Calculated properties

monoclinic CuSrF<sub>3</sub> (P2/m, no. 10) was studied in PET-MAD-S 1.6 (machine-learned potential) (remark: doubtful: it relaxed to a cell whose proportions differ from the given one's by over 8%), where its ΔE<sub>f</sub> equals -2.86 eV per atom. tetragonal HgPtSeTe (P4/mmm, no. 123) was studied in PET-OMAD-S (machine-learned potential), where its frequency of the lowest Γ-point optical mode (negative values denote imaginary frequencies) equals 23.20 cm-1. Within DFT-PBEsol, orthorhombic CoLi<sub>2</sub>Cl<sub>4</sub> (Cmmm, no. 65) (remark: doubtful) is found to have a cell length b of 10.04 Å, a c lattice constant of 3.561 Å, a minimum first-shell coordination distance d<sub>min</sub> of Li of 2.515 Å and a first-shell Li bond distance (max.) of 2.526 Å. In the lab, CoLi2Cl4 (Cmmm) shows a = 7.139, b = 10.19, c = 3.594 Å (low temperature orthorhombic, 3.5 K, neutron powder diffraction, on the paper's own axes). orthorhombic Ni<sub>3</sub>Co<sub>3</sub>Fe<sub>2</sub> (Pmmm, no. 47) was studied in DFT-PBEsol, where its magnetic moment equals 1.50 μB per atom. Within Stillinger-Weber (force field), trigonal Zn<sub>4</sub>Hg<sub>2</sub>Se<sub>3</sub>Te<sub>3</sub> (P3m1, no. 156) is found to have an elastic constant C<sub>44</sub> of 20.17 GPa, a ν<sub>VRH</sub> of 0.334, an aggregate compressional wave velocity V<sub>P</sub> of 3.677 km s⁻¹, a polycrystalline shear wave velocity of 1.836 km s⁻¹ and a Debye temperature Θ<sub>D</sub> from the average sound velocity of 204.3 K. Within WC, cubic ScInNa<sub>2</sub>F<sub>6</sub> (Fm-3m, no. 225) is found to have a calculated smallest direct gap of 2.533 eV. Within DFT (LDA), hexagonal SnAu<sub>3</sub> (P-6m2, no. 187) is found to have a density of states within about 0.2 eV of the Fermi energy of 0.315 states/eV per atom and an average v<sub>F</sub> of 11.35 10⁵ m/s. trigonal MoZrN<sub>2</sub> (P-3m1, no. 164) was studied in PET-MAD-S 1.6 (machine-learned potential), where its volume per atom equals 11.3 Å³ per atom.